Calculated properties

compound, symmetry, case, functional, cell volume per atom [Å^3/atom], observed
copper(II) oxide (CuO), No. 194, 2 GPa, LDA, 10.9, CuO (C2/c) at ambient pressure: volume = 10.13 Å³/atom (diffraction)